- CsCl-type MgAg, (001) in-plane biaxial strain of +3%: EAM (force field) atomic volume 19.7 Å³ per atom; vs expt.: unstrained MgAg (Pm-3m): volume = 18.16 Å³/atom (diffraction)
- TaPtS$_4$ in P2/m, no. 10: PBE+D3(BJ) atomic volume 19.1 Å³ per atom
- HGaO2 in P213: GGA-PBE ΔE (vs. Pmn21 phase) 98.93 meV atom⁻¹
- GeSc$_2$TiO$_6$ in R3, no. 146, (0001) in-plane biaxial strain of +2%: DFT-LDA (remark: doubtful) hole effective mass (harmonic mean over directions) 6.285 m₀
- Ga$_3$N$_2$Sb in P3m1, no. 156: rev-vdW-DF2 atomic volume 16.6 Å³ per atom
- Al$_4$PAs$_2$Sb in Amm2, no. 38: GGA-PBE heat of formation -0.40 eV atom⁻¹
- Hf$_5$CN$_4$ in R$\bar{3}$m, no. 166, (0001) in-plane biaxial strain of +3%: GGA-PBEsol mean density of states in a window of roughly ±0.2 eV centred on E$_F$ 0.303 states/eV per atom
- Co3PdFe3 in R3: r²SCAN mean density of states in a window of roughly ±0.2 eV centred on E$_F$ 0.655 states/eV per atom, spin polarization around the Fermi energy -63.85 %, largest single-site spin moment (m$_{max}$) 2.893 Bohr magnetons